Calculated properties

## Cd2NiMnO4 (P2/c, monoclinic), temperature: 300
Boltzmann equation in r2SCAN+U results
mean phonon Γ/ω (r2SCAN+U, 300 K): 4.2 %

## Ti8C4Bi (C2/m, monoclinic)
DFT (r2SCAN) results
plasma energy ħω_p (r2SCAN): 2.61 eV
electrical resistivity of a square nanowire 8 nm wide at 300 K (r2SCAN): 38.7 μΩ·cm
ρph(77 K) from Ziman's formula with r2SCAN: 4.97 μΩ·cm
Drude mean free time of electrons at 300 K from the r2SCAN functional: 14.2 fs
phonon-limited temperature coefficient of resistivity α (r2SCAN, 300 K): 0.420 % per K
maximum-to-minimum directional resistivity ratio from the r²SCAN functional: 3.46

## HfP2S6 (R3, rhombohedral)
r2SCAN+rVV10 results
enthalpy of formation: -0.79 eV atom⁻¹

## MgMnGe (P4/nmm)
DFT (r2SCAN) results
average volume per atom: 17.5 A^3/atom
expt.: volume 17.14 Å³/atom (diffraction)

## CH2O2F2·HF (P-1, triclinic)
r2SCAN+rVV10 results
enthalpy of formation: -1.50 eV atom⁻¹

## CaRe4BeB3 (P2, monoclinic)
DFT (r2SCAN) results
theoretical Eg: 0.00 eV

## HfTa2ReOsB2 (Amm2, orthorhombic)
DFT (r2SCAN) results
bulk elastic modulus: 285 GPa

## In4S3 (Pnnm, orthorhombic)
r2SCAN+rVV10 results
magnetic moment: 0.00 μ_B/atom

## Li2ScAg11B4 (P-3m1, trigonal), spin-orbit: if heavy
phonons alone in r2SCAN, at 300 K results
phonon-limited electrical resistivity at 300 K (r2SCAN, including any spin-orbit correction): 5.24 μΩ·cm
electron MFP at 300 K (r²SCAN, incl. SOC correction if any): 24.9 nm

## VTcN4H4 (Pmma, orthorhombic)
r2SCAN+rVV10 results
crystallographic density Dx: 4.57 g/cc
formation energy with respect to competing phases: -17 meV/atom
cohesive energy per atom: 4.55 eV atom⁻¹

## monoclinic thallium indium disulfide
r2SCAN+rVV10 results
crystallographic density Dx: 5.90 g/cc
formation energy with respect to competing phases: 35 meV/atom
cohesive energy per atom: 3.47 eV atom⁻¹

## LiCaVO4 (I-4)
DFT (r2SCAN) results
average volume per atom: 12.2 A^3/atom

## TmGaAl (P-6m2, hexagonal)
DFT-PBEsol results
crystallographic density Dx: 7.70 g/cc
DOS at EF: 0.36 per eV per atom

## Pb4TiGe3O12 (R3m, rhombohedral)
DD-r2SCANH with spin-orbit coupling results
theoretical Eg: 2.36 eV

## ScZr5Ni3 (Fmmm, orthorhombic)
DFT (r2SCAN) results
crystallographic density Dx: 6.83 g/cc
formation energy with respect to competing phases: 36 meV/atom
cohesive energy per atom: 5.43 eV atom⁻¹
DOS at EF: 1.02 per eV per atom

## Na2LaAlS4 (I-42m)
DFT (r2SCAN) results
TDDFT reflectance at 58.4 nm: 3.8 %
TDDFT reflectance at 30.4 nm: 0.23 %
attenuation length at a wavelength of 58.4 nm from time-dependent DFT: 17.5 nm
attenuation length at a wavelength of 30.4 nm from time-dependent DFT: 81.9 nm

## Mg6SiO8 (Fm-3m, cubic)
hybrid DFT (HSE06) results
theoretical Eg^dir: 6.85 eV

## Nb4VO5 (P4/mmm)
DFT-PBEsol results
remark: the magnetic order is undecided
largest atomic magnetic moment: 0.54 μB
magnetisation μ0M: 0.02 T
absolute spin polarisation at the Fermi level: 8 %

## AuSi3C4As (P3m1, trigonal)
DFT (r2SCAN) results
crystallographic density Dx: 6.26 g/cc
formation energy with respect to competing phases: 217 meV/atom
cohesive energy per atom: 5.63 eV atom⁻¹

## calcite-type ScBO3 (R-3c), temperature: 300
Boltzmann equation in r2SCAN results
average κL at 300 K (BTE, r2SCAN): 17.94 W/(m·K)
smallest eigenvalue of the κL tensor at 300 K (r2SCAN-BTE): 17.13 W/(m·K)
ratio of largest to smallest principal lattice thermal conductivity at 300 K from the phonon Boltzmann equation at the r²SCAN level: 1.07
average frequency-normalised phonon linewidth at 300 K (Boltzmann transport, r2SCAN): 1.09 %
off-diagonal share of the lattice thermal conductivity at 300 K from r2SCAN Boltzmann transport: 2.29 %
expt.: thermal conductivity 23 W/(m K) (along c, 300 K, absolute steady-state longitudinal heat flow)

## Fe4Ni6Pt3 (I-43m, cubic)
DFT (r2SCAN) results
average volume per atom: 12.4 A^3/atom

## GeTe2 (P-3m1)
DFT-PBEsol results
crystallographic density Dx: 6.79 g/cc
formation energy with respect to competing phases: 64 meV/atom
DOS at EF: 0.56 per eV per atom

## Mg7Si2B10 (P-6m2, hexagonal)
DFT (r2SCAN) results
hyperbolic bandwidth: 0.19 eV
chroma C*: 13
CIELAB L*: 79
a* (CIE 1976 L*a*b*): 10
color coordinate b*: 9
lowest of the three principal plasma energies: 1.62 eV

## Cs2HgGeTe4 (C2/c, monoclinic)
r2SCAN+rVV10 results
average volume per atom: 41.0 A^3/atom